Calculated properties

Task: estimate the HSE06@PBE result for W$_2$MoO$_9$ (Cmmm) (+3% (100) biaxial strain, out-of-plane dimension fixed).
Answer: theoretical band gap 1.74 eV

Q: What does LDA give for PbHgS$_2$ (R-3m) (P = 4 GPa) (remark: without LO-TO splitting)?
A: The highest zone-center phonon is 259 cm-1.

Task: estimate the MACE-MPA-0 (machine-learned potential) result for B1 GaAs.
Answer: shear modulus (Hill average) 35.42 GPa, Young's modulus (Hill average) 91.72 GPa and energy relative to the zinc blende structure 287.4 meV/atom
Measurements on GaAs (F-43m) find a Young's modulus of 118 GPa. Measurements on GaAs (phase not stated) find a shear modulus of 46.6 GPa (isotropic average).

Task: estimate the rev-vdW-DF2 result for SnGeSeTe (Pmn21) (-1% uniaxial strain along [001]).
Answer: volume 27.7 Å³/atom

Task: estimate the PBEsol result for a sheet of C (-2% uniaxial strain in its plane, at right angles to a shortest lattice vector) (remark: without LO-TO splitting).
Answer: highest zone-center phonon 1649 cm-1

Task: estimate the PBE result for Co$_4$HfZrSi$_4$ (C2/m) ((100) biaxial strain, ε = +0.75%).
Answer: density of states within about 0.2 eV of the Fermi level 0.579 states/eV per atom, energy relative to the unstrained cell 1.673 meV/atom and mean in-plane stress, positive in tension 2.399 GPa

Q: What does PBE give for FeNi2ZnAl2 (Pm)?
A: The shortest distance from Al to its first shell of neighbours is 2.441 Å and the longest distance from Al to its first shell of neighbours is 2.956 Å.

Q: What does MACE-MPA-0+D3(BJ) (machine-learned potential) give for Bi$_2$O$_2$Se (I4/mmm) (+4.5% [001] uniaxial strain)?
A: The volume is 18.9 Å³/atom.
Measurements on unstrained Bi2O2Se (I4/mmm) find a volume of 18.49 Å³/atom (diffraction).

Task: estimate the PBE result for AuCuSb (P4/nmm).
Answer: density of states within about 0.2 eV of the Fermi level 0.318 states/eV per atom

Task: estimate the PBEsol result for W3MoCrN5 (P3m1).
Answer: density of states within about 0.2 eV of the Fermi level 0.632 states/eV per atom and spin polarisation near the Fermi level 13.32 %

Q: What does LAK give for Au5Sn (R32)?
A: The density of states within about 0.2 eV of the Fermi level is 0.247 states/eV per atom.

Q: What does HSE06 give for a 2D slab of MnCl$_2$ (keeping the CoCl$_2$ lattice)?
A: The ionization potential is 7.29 eV.

Task: estimate the LAK result for GaPb$_3$ (Fm-3m) (remark: doubtful).
Answer: mean Fermi velocity 9.806 10⁵ m/s

Task: estimate the MACE-MPA-0 (machine-learned potential) result for PtPd$_2$Ni$_3$Si$_3$ (Pm).
Answer: lowest optical phonon at the zone centre (negative if imaginary) 68.17 cm⁻¹

Task: estimate the PBEsol result for 2H-SiC (P6$_3$mc) (-0.5% [11-20] uniaxial strain) (remark: without LO-TO splitting).
Answer: highest zone-center phonon 828 cm-1
Experimentally, unstrained SiC (3C (zinc blende), F-43m) has a highest zone-centre phonon of 797.5 cm⁻¹ (292 K, FTIR reflectance).

Task: estimate the PBEsol result for Ba$_2$TaHfO$_6$ (P4/mmm).
Answer: theoretical band gap 0.00 eV